- TiW (space group P21/m, No. 11), +1% biaxial strain in the (001) plane: PET-MAD-S 1.6 (machine-learned potential) mean atomic volume 16 Å^3/atom
- AlB3N4 (space group Pm, No. 6): PET-MAD-S 1.6 (machine-learned potential) mean atomic volume 8 Å^3/atom
- Ni9Pt2Pd (space group P4/mmm, No. 123): DFT (LDA) mean atomic volume 11 Å^3/atom
- fcc Pd, at 2.5 GPa: DFT-r2SCAN mean atomic volume 15 Å^3/atom [observed: Pd (Fm-3m) at ambient pressure: volume 14.75 Å³/atom (diffraction)]
- ordered TiSi0.5Ge1.5 (space group Pc, No. 7): DFT-PBE mean atomic volume 16 Å^3/atom
- C15 NbCo2 (space group Fd-3m, No. 227): DFT-PBEsol mean atomic volume 12 Å^3/atom [observed: volume 12.95 Å³/atom (diffraction)]
- Mg5LaY4 (space group P4/mmm): PET-OMAD-S (machine-learned potential) mean atomic volume 27 Å^3/atom
- Hf2Zr2N3 (space group R3m, No. 160): PET-OMat-S (machine-learned potential) mean atomic volume 14 Å^3/atom
- B3AlN2P2 (space group P3m1, No. 156): GFN1-xTB (tight binding) mean atomic volume 11 Å^3/atom
- LiSbS2 (space group C2/c, No. 15), +1.6% uniaxial strain along [010]: DFT-PBEsol mean atomic volume 20 Å^3/atom
- Bi4Sb2Te9 (space group C2/m, No. 12), -1.5% uniaxial strain along [010]: PBE+D3(BJ) mean atomic volume 33 Å^3/atom
- ordered W0.25Mo0.75Te2 (space group Pm, No. 6): DFT (LDA) mean atomic volume 25 Å^3/atom
- BaFe2P2 (space group I4/mmm), at 5 GPa: PET-OMat-S (machine-learned potential) mean atomic volume 17 Å^3/atom [observed: BaFe2P2 (I4/mmm) at ambient pressure: volume 18.35 Å³/atom (diffraction)]
- HfZrGeTiO8 (space group I-4): DFT-PBE mean atomic volume 11 Å^3/atom
- WC-type NbN (space group P-6m2, No. 187), +0.75% biaxial strain in the (0001) plane: DFT (LDA) mean atomic volume 11 Å^3/atom [observed: unstrained NbN (P-6m2): volume 10.44 Å³/atom (diffraction)]
- LuGaSn (space group Imma, No. 74), at 4.5 GPa: DFT-PBE mean atomic volume 22 Å^3/atom
- SnGe (space group Cm): GFN1-xTB (tight binding) mean atomic volume 21 Å^3/atom
- TiAl (space group P-6m2, No. 187): LAK mean atomic volume 17 Å^3/atom
- KLaHf2O6 (space group Fm-3m, No. 225), at 12 GPa: r2SCAN+D3(BJ) mean atomic volume 13 Å^3/atom
- CdSnO2 (space group P4mm, No. 99): PBE+D3(BJ) mean atomic volume 17 Å^3/atom
- TaMo (space group Cmmm): DFT-PBE mean atomic volume 17 Å^3/atom
- Cs2CuV3F12 (space group C2/m, No. 12): PBE+U mean atomic volume 17 Å^3/atom
- K6PAs (space group P-6m2): DFT-PBE mean atomic volume 37 Å^3/atom
- Pd2Ge (space group Pnma): DFT-PBEsol mean atomic volume 15 Å^3/atom